Computed values

- Co-Al compound Co3Al (space group #225), (331)-oriented surface: r2SCAN meta-GGA electron work function 4.64 eV
- antiperovskite Sr3PbO (space group Pm-3m), (110) surface: r2SCAN meta-GGA electron work function 1.82 eV
- Ca-Au-In compound CaAu2In (space group #225), (331)-oriented surface: r2SCAN+rVV10 electron work function 3.84 eV
- Ba3GaO (barium gallium oxide) (space group #221), (211)-oriented surface: r2SCAN meta-GGA electron work function 2.22 eV
- A15 Nb, (211)-oriented surface: r2SCAN+rVV10 electron work function 4.02 eV; vs lab value: Nb (Im-3m): work function 4.45 eV ((211) face)
- Ca-Pd-Cu compound Ca3Pd2Cu (space group #62), (100)-oriented surface: r2SCAN meta-GGA electron work function 2.63 eV
- CsCl-type YPd, (111)-oriented surface: r2SCAN meta-GGA electron work function 3.12 eV
- V2AlC MAX phase (space group #194), (10-10)-oriented surface: r2SCAN meta-GGA electron work function 4.31 eV
- La-Zn-Ga compound LaZnGa (space group #194), (10-13)-oriented surface: r2SCAN meta-GGA electron work function 3.17 eV
- Ag3Al (space group Pmmn), (001) surface: r2SCAN meta-GGA electron work function 4.37 eV
- Sc4AuGa3 (space group P4/mmm), (214) surface: r2SCAN+rVV10 electron work function 3.55 eV
- In15SnO24 (indium tin oxide) (space group #148), (0001)-oriented surface: r2SCAN meta-GGA electron work function 4.18 eV
- CsMo3S3 (space group P63/m), (31-40) surface: r2SCAN meta-GGA electron work function 3.09 eV
- Li-Sr-Sn compound Li3Sr2Sn5 (space group #72), (021)-oriented surface: r2SCAN meta-GGA electron work function 3.46 eV
- Mo-Cr compound MoCr7 (space group #166), (01-15)-oriented surface, ISPIN = 1: r2SCAN meta-GGA electron work function 4.19 eV
- Ho2CdGe2 (holmium cadmium germanide) (space group #127), (310)-oriented surface: r2SCAN meta-GGA electron work function 3.74 eV
- Pa-Fe-Al compound PaFeAl (space group #12), (310)-oriented surface, ISPIN = 1: r2SCAN meta-GGA electron work function 3.82 eV
- HfPdGe (hafnium palladium germanide) (space group #62), (001)-oriented surface: r2SCAN meta-GGA electron work function 4.35 eV
- Hf6CN2 (space group #162), (10-10)-oriented surface: r2SCAN meta-GGA electron work function 3.21 eV
- Heusler Ni2NbGa, (211)-oriented surface, ISPIN = 1: DFT (PBEsol) electron work function 4.43 eV
- NaAu4Cd2 (space group I4/mmm), (101) surface: r2SCAN meta-GGA electron work function 3.75 eV
- TiAl3-type TaPd3, (001)-oriented surface: r2SCAN meta-GGA electron work function 4.25 eV
- ScSnH (scandium tin hydride) (space group #63), (010)-oriented surface: r2SCAN meta-GGA electron work function 4.61 eV
- Sc6GeS3 (space group P21/m), (001) surface: r2SCAN meta-GGA electron work function 3.32 eV
- Zr-Ir-Al compound Zr2IrAl3 (space group #166), (20-25)-oriented surface: r2SCAN meta-GGA electron work function 3.97 eV
- Ir-Al compound IrAl5 (space group #140), (001)-oriented surface: r2SCAN meta-GGA electron work function 4.36 eV
- Sr-Mg-In compound Sr3Mg2In9 (space group #71), (031)-oriented surface: r2SCAN meta-GGA electron work function 3.42 eV
- Ba-Pd compound Ba4Pd3 (space group #220), (100)-oriented surface: r2SCAN meta-GGA electron work function 1.98 eV
- Zr5Pb3Sn (space group P63/mcm), (0001) surface: r2SCAN meta-GGA electron work function 3.69 eV
- Fe-Pd compound Fe4Pd5 (space group #139), (100)-oriented surface: r2SCAN meta-GGA electron work function 4.44 eV
- Ti3N2 (titanium nitride) (space group #71), (103)-oriented surface: r2SCAN meta-GGA electron work function 3.23 eV
- Ba3LaIn4 (space group P4/mmm), (110) surface: r2SCAN meta-GGA electron work function 2.99 eV